First-principles data

Crystal & Space group & Case & Method & Remark & Result & lab value \\
\hline
trirutile Ta$_{2}$VO$_{6}$ & - & under biaxial strain of +3% in the (001) plane & EV93 & not the ground state & strong-absorption onset (α = 10 μm⁻¹) 1.252 eV; optical reflectance for 589 nm light 13.70 %; real part of the complex refractive index at 589 nm 1.946; k (589 nm) 0.584; real part of the complex refractive index at 193 nm 2.041; k (193 nm) 1.408 & - \\
AgReO4 & I41cd & - & DFT-PBEsol & - & VRH shear modulus G 7.15 GPa; Hill Young's modulus E$_{H}$ 19.85 GPa; second-order elastic constant C$_{11}$ 32.75 GPa; second-order elastic constant C$_{12}$ 17.55 GPa; second-order elastic constant C$_{13}$ 34.53 GPa & - \\
TiHf$_{2}$NbO$_{8}$ & C222 & - & SOGGA11 & - & electronic density of states near the Fermi level (within about 0.4 eV) 0.512 states/eV per atom; spin polarization near E$_{F}$ 32.99 %; largest single-site spin moment (m$_{max}$) 0.425 μB & - \\
WCu$_{8}$ & I4/mmm & - & EAM (force field) & doubtful: it relaxed to a cell whose proportions differ from the given one's by over 8% & cell volume per atom 13.1 Å3/atom & - \\
MgCuSTe & P4/mmm & - & AM05 & - & cell volume per atom 19.8 Å3/atom & - \\
SrCaPtCuAl$_{4}$ & P1 & - & DFT-r2SCAN & - & electronic density of states near the Fermi level (within about 0.4 eV) 0.395 states/eV per atom; energy relative to the ordered Amm2 structure 2.848 meV atom⁻¹ & - \\
LiSmPd$_{2}$P$_{2}$ & P$\bar{3}$m1 & -1.2% axial strain in the [1$\bar{1}$00] direction & PBEsol+DMFT & - & largest lasting magnetic moment of any d shell in the paramagnetic regime 0.021 μB; maximum equal-time d-shell moment 0.761 μB; ratio of the quasiparticle effective mass to the band mass 1.018 & - \\
Ag$_{4}$Tl$_{4}$S$_{6}$TeSe & P1 & - & WC & doubtful: it includes the strain energy of another functional's geometry & formation enthalpy -0.13 eV atom⁻¹ & - \\
NaScSn$_{2}$O$_{6}$ & P4/mmm & - & DFT-PBEsol & - & hole eff. mass (directional harmonic avg.) 1.473 m_e & - \\
4H-ZnS & P63mc & +2% uniaxial strain along [0001] & HSE06@PBE & - & calculated smallest direct gap 3.304 eV & unstrained ZnS (4H, P63mc): band gap = 3.85 eV \\
NiMoSb2 & P63/mmc & - & DFT-r2SCAN & - & second-order elastic constant C$_{33}$ 226.3 GPa; second-order elastic constant C$_{44}$ 112.5 GPa; Poisson's ratio (Voigt–Reuss–Hill average) 0.284; longitudinal wave speed c$_{L}$ in a polycrystal 5.057 km/s; v$_{t}$ (polycrystal) 2.778 km/s; Debye temperature from elastic constants 347.6 K & - \\
Pd$_{4}$CoIr$_{7}$ & C2 & - & DFT (LDA) & - & net magnetization 0.19 Bohr magnetons per atom & - \\
Zr$_{3}$Ta$_{5}$N$_{6}$ & C2/m & - & r²SCAN+SOC & - & cell volume per atom 12.5 Å3/atom & - \\
Nb$_{3}$SnS$_{6}$ & P6$_{3}$22 & - & r²SCAN+rVV10 & - & electronic density of states near the Fermi level (within about 0.4 eV) 0.324 states/eV per atom & - \\
IrCu$_{4}$Ag & P3m1 & - & TPSS & doubtful: it includes the strain energy of another functional's geometry & formation enthalpy 0.14 eV atom⁻¹ & - \\
Bi$_{3}$SbSeTe$_{5}$ & R3m & under 2 GPa & mTASK & - & calculated band-gap energy 0.69 eV & - \\
Zr$_{2}$I$_{4}$BrCl & Pm & - & HSE12s & - & calculated smallest direct gap 1.067 eV & - \\
CO2 & R-3m & - & rVV10 & doubtful: two programs disagree under rVV10 & cell volume per atom 13.7 Å3/atom & CO2 (Pa-3): volume = 14.82 Å³/atom (150 K, diffraction) \\
Sc$_{4}$Te$_{3}$Se & Cmmm & -2.4% axial strain in the [100] direction & DFT-r2SCAN & - & electronic density of states near the Fermi level (within about 0.2 eV) 0.599 states/eV per atom; strain energy E$_{s}$ 3.041 meV atom⁻¹; uniaxial normal stress (compression negative) -1.766 GPa & - \\
WNi$_{2}$Si$_{2}$ & I4/mmm & - & WC & - & cell volume per atom 12.4 Å3/atom & - \\
Al3B4N6As & R3m & +0.8% biaxial strain in the (0001) plane & MS-PBEl & - & cell volume per atom 9.2 Å3/atom & - \\
BeZnSi2P4 & Aem2 & - & PET-MAD-S 1.6 (machine-learned potential) & - & cell volume per atom 17.9 Å3/atom & - \\
V$_{2}$MnGa & Ama2 & - & MACE-MPA-0 (machine-learned potential) & - & K$_{0}$ 105 GPa & - \\
Ta3Ru3Ga2 & R3m & - & DFT-r2SCAN & - & electronic density of states near the Fermi level (within about 0.2 eV) 0.590 states/eV per atom & - \\